Calculated properties

With DFT-PBE, we obtain for ZnRh2O4 [Fd-3m] (remark: without LO-TO splitting) a maximum zone-center phonon frequency (no LO-TO splitting) of 575 1/cm. Calculations on a nanosheet of Pt$_3$Te$_2$ (biaxial in-plane strain ε = +2%) with PET-OMat-S (machine-learned potential) (remark: without LO-TO splitting) yield a maximum zone-center phonon frequency (no LO-TO splitting) of 197 1/cm. With GW (G₀W₀@PBE), we obtain for M'-type TaYO$_4$ (initial space group Pc) a calculated energy gap of 5.72 eV. In experiments on TaYO4 (P2/c), the optical gap is 5.1 eV (at an unstated temperature, from absorption and luminescence, on a powder). Calculations on monoclinic ZrLa$_2$MgO$_6$ [P2$_1$/c] (under uniaxial strain of -0.75% in the [100] direction) with DFT-PBEsol yield a volume of 13.0 A^3/atom. With PET-OMat-S (machine-learned potential), we obtain for PdNiZn2 [P4/mmm] a volume of 13.2 A^3/atom. Calculations on a nanosheet of PtHfS$_4$ with DFT-PBE yield a CBM depth below vacuum of 5.18 eV. Calculations on Janus SnSSe [P3m1] (+1.5% biaxial strain in the (0001) plane, other dimensions held) with DFT (LDA) yield a conduction-band effective mass of 0.30 m_0. Calculations on trigonal VS$_2$ [P$\bar{3}$m1] with PBE+D3(BJ) yield a lowest ω$_{opt}$(Γ) (< 0 if imaginary) of 256.6 1/cm. Calculations on orthorhombic Zr$_2$MgO$_5$ [Cmcm] with LAK yield a volume of 13.7 A^3/atom. Calculations on orthorhombic VAuRb$_2$F$_8$ [Immm] with PBE+U yield a lattice parameter a of 5.467 angstrom, a lattice constant b of 6.542 angstrom and a c of 12.37 angstrom. Calculations on orthorhombic ordered Si$_{0.5}$Ge$_{0.5}$ [I2$_1$2$_1$2$_1$] with DFT-r2SCAN yield a calculated energy gap of 0.64 eV. Experiment gives Si0.5Ge0.5 (alloy, amorphous) an optical gap of 1.43 eV (film, hydrogenated a-Si,Ge:H, about 50 at.% Ge, magnetron sputtered, Tauc plot). With PET-OMAD-S (machine-learned potential), we obtain for tetragonal Bi$_2$AuTl [P4/mmm] an E$_{form}$ of 0.10 eV/atom. Calculations on monoclinic AlScBi$_2$O$_6$ [C2/m] with DFT-PBEsol yield an E$_{form}$ of -2.19 eV/atom. With AM05, we obtain for ilmenite TiNiO$_3$ (remark: doubtful: it includes the strain energy of another functional's geometry) an E$_{form}$ of -2.10 eV/atom. Experimentally, it has a formation enthalpy of -1201 kJ/mol (298 K). With DFT (LDA), we obtain for tetragonal CoMo [P4/mmm] a density of states within about 0.2 eV of the Fermi energy of 0.983 states/eV per atom, a spin polarisation in the vicinity of the Fermi level of -36.33 % and a largest atomic spin magnetic moment of 1.731 μB. With DFT-PBE, we obtain for orthorhombic ZrO$_2$ [Pnma] (remark: doubtful) a conduction-band effective mass of 1.81 m_0. Calculations on Mg3S2Se [P3m1] with PBE+D3(BJ) (remark: doubtful: it includes the strain energy of another functional's geometry) yield an E$_{form}$ of -1.35 eV/atom. With RPBE, we obtain for orthorhombic Ni$_2$CoSi$_6$ [Immm] (ε$_{biax}$ = +0.75% in the (001) plane) a total density of states (TDOS) at E$_F$ of 0.149 states/eV per atom. With rSCAN, we obtain for Ga3P2As [I-4m2] a volume of 21.3 A^3/atom. Calculations on monoclinic Ni$_3$PtSi$_4$ [Pm] with DFT-PBE yield a lattice parameter a of 5.288 angstrom, a lattice constant b of 3.420 angstrom, a c of 5.765 angstrom, a density ρ of 7.700 g cm⁻³, an average nearest-neighbour interatomic distance of 2.323 angstrom and a conventional unit-cell parameter β of 90.21 °. With MACE-MPA-0 (machine-learned potential), we obtain for monoclinic Pt$_7$TiSi$_8$ [Pm] a B$_0$ of 179 GPa. Calculations on willemite-II Si$_3$N$_4$ with DFT-PBEsol yield a volume of 9.7 A^3/atom. Experiment gives Si3N4 (P63/m) a volume of 10.39 Å³/atom (150 K, diffraction). Calculations on cubic BaFeO3 [Pm-3m] with DFT-HSE06 yield a largest atomic spin magnetic moment of 3.717 μB. With PET-MAD-S 1.6 (machine-learned potential), we obtain for cubic CaLiF$_3$ [Pm$\bar{3}$m] an E$_{form}$ of -3.69 eV/atom. With DFT-PBEsol, we obtain for orthorhombic AlCuCo [Imma] (under an applied pressure of 12 GPa) a lattice parameter a of 4.503 angstrom, a lattice constant b of 4.617 angstrom, a c of 6.605 angstrom, a density ρ of 7.230 g cm⁻³, an average nearest-neighbour interatomic distance of 2.410 angstrom and a d$_{min}$(Co–first shell) of 2.308 angstrom. Calculations on wurtzite BAs [P63mc] (-2% biaxial strain in the (0001) plane) with WC yield an E(ε) − E(0) of 14.53 meV per atom and an avg. in-plane stress (+ = tension) of -8.499 GPa. With MACE-MPA-0 (machine-learned potential), we obtain for cubic ordered Hf$_{0.25}$Ti$_{0.75}$N [Pm$\bar{3}$m] a G$_{Hill}$ of 149.3 GPa, an aggregate Young's modulus Y (VRH) of 375.8 GPa, a C$_{11}$ of 531.4 GPa, a C$_{12}$ of 124.1 GPa, a C$_{44}$ of 121.0 GPa and a Poisson's ratio from the Hill-averaged bulk and shear moduli of 0.259. With DFT-PBE, we obtain for orthorhombic Al$_4$Ni$_2$CoRu [Pmmm] a density of states within about 0.2 eV of the Fermi energy of 0.365 states/eV per atom, a spin polarisation in the vicinity of the Fermi level of 5.86 % and a largest atomic spin magnetic moment of 0.207 μB. With vdW-DF-cx, we obtain for TiNbN2 [Pmm2] (on the lattice of TiWN2) a density of states within about 0.2 eV of the Fermi energy of 0.576 states/eV per atom and an average band velocity magnitude at E$_F$ of 3.013 10⁵ m/s. Calculations on hexagonal Li$_2$CSe$_3$ [P6$_3$/mcm] with DFT-PBEsol yield an E$_{form}$ of -0.28 eV/atom. Calculations on trigonal ordered W$_{0.5}$Mo$_{0.5}$S$_{1.5}$Se$_{0.5}$ [P3m1] (ε$_{biax}$ = -1.5% in the (0001) plane) with PBE+D3(BJ) yield a lattice parameter a of 3.135 angstrom, a c of 12.33 angstrom, a density ρ of 7.200 g cm⁻³, an average nearest-neighbour interatomic distance of 2.417 angstrom, a d$_{min}$(Se–first shell) of 2.518 angstrom and a first-shell Se bond distance (max.) of 2.518 angstrom. Calculations on monoclinic B$_2$NP [C2/m] with rVV10 yield a volume of 12.7 A^3/atom.